DFT results

formula  symmetry  system  functional  remark  result  observed
orthorhombic NiB  Cmcm  ε_biax = -0.8% in the (100) plane  WC  -  density of states N(E) averaged over approximately E_F ± 0.2 eV 0.284 states/eV per atom; Fermi-surface average of v_F 4.476 10⁵ m/s  -
cubic PtCu3  Pm-3m  pressure: 12 GPa  r²SCAN  doubtful  density of states N(E) averaged over approximately E_F ± 0.2 eV 0.427 states/eV per atom; Fermi-surface average of v_F 5.569 10⁵ m/s  -
A15 Nb3Si  Pm-3n  -  SCAN  -  density of states N(E) averaged over approximately E_F ± 0.2 eV 1.175 states/eV per atom  -
RbIn  Fd-3m  -  LDA (VWN)  doubtful  density of states N(E) averaged over approximately E_F ± 0.2 eV 0.184 states/eV per atom  -
tetragonal IrPtNiAl3  P4mm  -  r²SCAN  -  density of states N(E) averaged over approximately E_F ± 0.2 eV 0.294 states/eV per atom  -
kotulskite (PdTe)  -  -  r²SCAN  -  density of states N(E) averaged over approximately E_F ± 0.2 eV 0.505 states/eV per atom; Fermi-surface average of v_F 5.764 10⁵ m/s  -
tetragonal In  I4/mmm  ε_biax = +0.5% in the (001) plane  GGA-PBEsol  -  density of states N(E) averaged over approximately E_F ± 0.2 eV 0.451 states/eV per atom; Fermi-surface average of v_F 15.08 10⁵ m/s; ħω_p (directional average) 10.68 eV; basal-plane Drude plasma energy ħω_p 10.84 eV; ω_p ∥ c 10.37 eV; ρ × λ (directional average) 6.959 10⁻¹⁶ Ω m²  unstrained In (I4/mmm): plasma energy 10.9 eV (unrestricted Drude plus two-Lorentz fit)
P-Ti3AlC  -  ε_biax = -1.5% in the (001) plane  r2SCAN+rVV10  -  density of states N(E) averaged over approximately E_F ± 0.2 eV 0.555 states/eV per atom; strain energy 8.180 meV atom⁻¹; ⟨σ_∥⟩ (tension positive) -6.225 GPa  -
B2 CoAl  -  ε_biax = +1.6% in the (001) plane  r²SCAN  -  density of states N(E) averaged over approximately E_F ± 0.2 eV 0.396 states/eV per atom; Fermi-surface average of v_F 3.063 10⁵ m/s; ħω_p (directional average) 3.799 eV; basal-plane Drude plasma energy ħω_p 3.856 eV; ω_p ∥ c 3.682 eV; ρ × λ (directional average) 19.10 10⁻¹⁶ Ω m²  -
trigonal Pt2In3  P-3m1  -  GGA-PBE  -  density of states N(E) averaged over approximately E_F ± 0.2 eV 0.229 states/eV per atom  -
orthorhombic Rh2CuAl  Pmm2  -  GGA-PBEsol  -  density of states N(E) averaged over approximately E_F ± 0.2 eV 0.557 states/eV per atom; Fermi-surface average of v_F 4.487 10⁵ m/s; Hill-averaged shear modulus G_H 90.46 GPa; Young's modulus (Voigt–Reuss–Hill average) 237.9 GPa; ħω_p (directional average) 5.439 eV; ρ × λ (directional average) 9.339 10⁻¹⁶ Ω m²  -
hcp Hf  P63/mmc  -  GGA-PBE  -  density of states N(E) averaged over approximately E_F ± 0.2 eV 0.791 states/eV per atom; Fermi-surface average of v_F 4.003 10⁵ m/s  -
tetragonal YAu2  I4/mmm  -  LDA  -  density of states N(E) averaged over approximately E_F ± 0.2 eV 0.352 states/eV per atom; Fermi-surface average of v_F 6.556 10⁵ m/s  -
B2 MgAg  Pm-3m  pressure: 10 GPa  r²SCAN  -  density of states N(E) averaged over approximately E_F ± 0.2 eV 0.247 states/eV per atom; Fermi-surface average of v_F 13.51 10⁵ m/s  -
rocksalt YSe  Fm-3m  -  r²SCAN  -  density of states N(E) averaged over approximately E_F ± 0.2 eV 0.489 states/eV per atom; Fermi-surface average of v_F 8.620 10⁵ m/s; ħω_p (directional average) 6.474 eV; ρ × λ (directional average) 10.72 10⁻¹⁶ Ω m²  -
Mg2La  Fd-3m  -  GGA-PBEsol  -  density of states N(E) averaged over approximately E_F ± 0.2 eV 0.928 states/eV per atom  -
C54 TiSi2  -  pressure: 2 GPa  r²SCAN  -  density of states N(E) averaged over approximately E_F ± 0.2 eV 0.339 states/eV per atom; ħω_p (directional average) 5.372 eV; ρ × λ (directional average) 11.97 10⁻¹⁶ Ω m²  TiSi2 (Fddd) at ambient pressure: plasma energy 4.2 eV (Drude fit to optical constants)
tetragonal YNi2Si2  I4/mmm  fixed YPd2Si2 cell  GGA-PBEsol  -  density of states N(E) averaged over approximately E_F ± 0.2 eV 0.690 states/eV per atom  -
cubic Pt  Fm-3m  ε_[110] = -0.8%, uniaxial  r²SCAN  -  density of states N(E) averaged over approximately E_F ± 0.2 eV 1.740 states/eV per atom; Fermi-surface average of v_F 4.352 10⁵ m/s; ħω_p (directional average) 8.860 eV; ρ × λ (directional average) 3.619 10⁻¹⁶ Ω m²; strain energy 0.446 meV atom⁻¹; stress along the uniaxial loading direction (positive for tension) -1.280 GPa  unstrained Pt (Fm-3m): plasma energy 5.15 eV (Drude fit by eye to infrared optical constants)
tetragonal TaNbMo  I4mm  -  revPBE  -  density of states N(E) averaged over approximately E_F ± 0.2 eV 0.875 states/eV per atom; Fermi-surface average of v_F 5.316 10⁵ m/s  -
tetragonal TaNbP2  P4/mmm  -  GGA-PBEsol  -  density of states N(E) averaged over approximately E_F ± 0.2 eV 0.683 states/eV per atom; Hill-averaged shear modulus G_H 83.80 GPa; Young's modulus (Voigt–Reuss–Hill average) 219.5 GPa; elastic constant C11 295.3 GPa; elastic constant C12 216.9 GPa; elastic constant C13 65.41 GPa  -
fluorite-type LuH2  Fm-3m  -  r²SCAN  -  density of states N(E) averaged over approximately E_F ± 0.2 eV 0.181 states/eV per atom; Fermi-surface average of v_F 7.697 10⁵ m/s; ħω_p (directional average) 5.271 eV; ρ × λ (directional average) 13.91 10⁻¹⁶ Ω m²  -
rock-salt HfC  Fm-3m  +3% shear strain between [001] and [110]  GGA-PBE  -  density of states N(E) averaged over approximately E_F ± 0.2 eV 0.140 states/eV per atom; strain energy 6.211 meV atom⁻¹; shear stress 5.294 GPa  -
hexagonal NbWAlC  P63mc  -  GGA-PBEsol  -  density of states N(E) averaged over approximately E_F ± 0.2 eV 0.398 states/eV per atom; Hill-averaged shear modulus G_H 131.6 GPa; Young's modulus (Voigt–Reuss–Hill average) 325.4 GPa; elastic constant C11 360.8 GPa; elastic constant C12 89.02 GPa; elastic constant C13 153.5 GPa  -
TiAg  P4/nmm  on the lattice of TiCd  vdW-DF-C09  -  density of states N(E) averaged over approximately E_F ± 0.2 eV 0.801 states/eV per atom  -
cubic ZrGa2Al  Fm-3m  fixed ZrCu2Al cell  r²SCAN  -  density of states N(E) averaged over approximately E_F ± 0.2 eV 0.797 states/eV per atom; Fermi-surface average of v_F 4.959 10⁵ m/s; ħω_p (directional average) 6.727 eV; ρ × λ (directional average) 7.012 10⁻¹⁶ Ω m²  -
Ta  Im-3m  -  LAK  -  density of states N(E) averaged over approximately E_F ± 0.2 eV 1.245 states/eV per atom; Fermi-surface average of v_F 5.862 10⁵ m/s  -
tetragonal LaPd2Ge2  I4/mmm  -  revPBE  -  density of states N(E) averaged over approximately E_F ± 0.2 eV 0.547 states/eV per atom  -
tetragonal PbSiGe2  P-4m2  -  LDA  -  density of states N(E) averaged over approximately E_F ± 0.2 eV 0.085 states/eV per atom; Hill-averaged shear modulus G_H 32.55 GPa; Young's modulus (Voigt–Reuss–Hill average) 82.89 GPa; elastic constant C11 108.8 GPa; elastic constant C12 30.41 GPa; elastic constant C13 44.51 GPa  -
alpha-MoB2  -  pressure: 5 GPa  GGA-PBEsol  -  density of states N(E) averaged over approximately E_F ± 0.2 eV 0.475 states/eV per atom; Fermi-surface average of v_F 6.644 10⁵ m/s; Hill-averaged shear modulus G_H 177.1 GPa; Young's modulus (Voigt–Reuss–Hill average) 452.9 GPa; elastic constant C11 638.9 GPa; elastic constant C12 154.5 GPa  MoB2 (phase not stated) at ambient pressure: Young's modulus 569 GPa
tetragonal PtCuAl4  I422  -  RPBE  -  density of states N(E) averaged over approximately E_F ± 0.2 eV 0.378 states/eV per atom  -
cubic Nb3In  Pm-3n  -  rVV10  -  density of states N(E) averaged over approximately E_F ± 0.2 eV 1.588 states/eV per atom  -